Calculated properties

Q: What does MACE-MPA-0 (machine-learned potential) give for orthorhombic Mo2CuB2 in Immm?
A: The lowest optical phonon at the zone centre (negative if imaginary) is 137.8 cm⁻¹.

Q: What does DFT-r2SCAN give for cubic NbCoSi in F-43m (same cell size and shape as VCoSi)?
A: The mean distance to the nearest neighbour is 2.330 Å and the mean distance from the Nb site to its 4 nearest neighbours is 2.330 Å.

Task: estimate the DFT-HSE06 result for monoclinic Mg2ZnS3 in Cc.
Answer: theoretical band gap 4.10 eV

Q: What does PET-MAD-S 1.6 (machine-learned potential) give for rhombohedral BaRhCu2 in R3m?
A: The elastic constant C44 is 11.42 GPa and the Poisson's ratio (Hill average) is 0.330.

Q: What does r2SCAN+D3(BJ) give for Cd3HgZn2Se6 in P3m1?
A: The hole mass (harmonic mean over directions) is 0.260 m_e.

Q: What does DFT-r2SCAN give for chalcopyrite cadmium tin arsenide (under biaxial strain of -1.5% in the (100) plane) (remark: without LO-TO splitting)?
A: The top optical phonon is 230 cm⁻¹.

Q: What does r2SCAN+rVV10 give for tetragonal TaPd in P4/nmm (under biaxial strain of +3% in the (001) plane)?
A: The density of states within about 0.2 eV of the Fermi level is 0.508 states/eV per atom, the mean Fermi velocity is 4.652 10⁵ m/s, the energy relative to the unstrained cell is 27.70 meV/atom and the mean in-plane stress, positive in tension is 9.000 GPa.

Task: estimate the revTPSS result for tetragonal TiRhCuSi2 in I-4m2.
Answer: density of states within about 0.2 eV of the Fermi level 0.419 states/eV per atom

Task: estimate the PET-OMat-S (machine-learned potential) result for tetragonal Pd2PtAl in P4/mmm.
Answer: energy of formation -0.58 eV per atom

Task: estimate the DFT-PBEsol result for tetragonal ZnInGaSe4 in I-4.
Answer: bulk modulus 39 GPa

Q: What does DFT-HSE06 give for VMoPt4 in Pmmm?
A: The theoretical band gap is 0.00 eV.

Q: What does DFT-PBEsol give for Ag2TlInI4 in P2/m?
A: The elastic Debye temperature is 113.7 K.

In experiments on KNbO3 (Amm2), the volume is 12.94 Å³/atom (diffraction).
Task: estimate the MACE-MPA-0 (machine-learned potential) result for orthorhombic potassium niobate.
Answer: volume 13.7 Å³ per atom

Task: estimate the DFT-r2SCAN result for orthorhombic MgTiZnGa in Pmmm.
Answer: resistivity at 300 K 14.4 μΩ cm

Task: estimate the DFT (LDA) result for D03 Fe3Ga in Fm-3m (pressure: 6 GPa).
Answer: lowest optical phonon at the zone centre (negative if imaginary) 222.2 cm⁻¹

Q: What does PET-OMAD-S (machine-learned potential) give for GaAl3SbAs3 in R3m (-3.6% uniaxial strain along [1-100])?
A: The volume is 23.8 Å³ per atom.

Task: estimate the DFT-PBEsol result for monoclinic ordered Ti2Mo0.5W0.5Al3 in C2/m ([010] axis strained uniaxially by +0.8%) (remark: without LO-TO splitting).
Answer: top optical phonon 365 cm⁻¹

Measurements on LaVO4 (I41/amd) find a = 7.458, c = 6.542 Å (X-ray diffraction).
Task: estimate the DFT-r2SCAN result for zircon-type lanthanum vanadate.
Answer: density 4.623 g/cm³, mean distance to the nearest neighbour 1.841 Å, lattice constant a 7.462 Å, lattice constant c 6.550 Å and mean distance from La to its 8 nearest neighbours 2.511 Å

Task: estimate the DFT-r2SCAN result for trigonal Cu2ZrP2 in P-3m1 ([0001] axis strained uniaxially by +1.5%).
Answer: mean transverse strain -0.361 %

Q: What does HISS give for cubic ScMoV4 in F-43m (same cell size and shape as ScMoCr4)?
A: The density of states within about 0.2 eV of the Fermi level is 1.359 states/eV per atom.

Task: estimate the optB88-vdW result for WCu4 in C2/m.
Answer: theoretical band gap 0.00 eV

Task: estimate the rVV10 result for trigonal Hf2TiS6 in P-3m1 (remark: without LO-TO splitting).
Answer: top optical phonon 329 cm⁻¹

Q: What does r2SCAN+D3(BJ) give for orthorhombic RuNO2F6 in Cmmm (pressure: 3 GPa)?
A: The longest distance from N to its first shell of neighbours is 1.113 Å and the change in volume is -9.994 %.

Q: What does r2SCAN+rVV10 give for monoclinic Cd2La2CuAgP4 in Cm?
A: The energy of formation is -0.83 eV per atom.